Computed values

Calculations on K$_2$SeS in P6$_3$mc ((0001)-plane biaxial strain: +1.5%) with r²SCAN yield a mean atomic volume of 33 Å^3/atom.

With HSE06, we obtain for InGeTe2 in R-3m (-1.5% biaxial strain in the (0001) plane) a mean atomic volume of 28 Å^3/atom.

With HSE06, we obtain for CdAg$_2$GeS$_2$Se$_2$ in Fmm2 a mean atomic volume of 25 Å^3/atom.

Calculations on SrIrO6I in P312 with r2SCAN+rVV10 yield a mean atomic volume of 14 Å^3/atom.

With HSE06, we obtain for Zn$_2$HgS$_3$ in Cm a mean atomic volume of 22 Å^3/atom.

Calculations on KSe8 in I-4m2 with MS-B86bl yield a mean atomic volume of 43 Å^3/atom.

With MS2, we obtain for ZnIrTaMg in F-43m a mean atomic volume of 15 Å^3/atom.

Calculations on PbSiC in P-3m1 with HSE06 yield a mean atomic volume of 21 Å^3/atom.

With r²SCAN, we obtain for wolframite-type MgWO4 in P2/c a mean atomic volume of 11 Å^3/atom. Measurements on it find a volume of 10.98 Å³/atom (diffraction).

With r²SCAN, we obtain for Al$_5$Co in Pmmm a mean atomic volume of 14 Å^3/atom.

With PET-OMat-S (machine-learned potential), we obtain for SnZrLi$_6$ in Amm2 a mean atomic volume of 19 Å^3/atom.

Calculations on LuSi2TaO8 in I-4m2 with PBEsol yield a mean atomic volume of 11 Å^3/atom.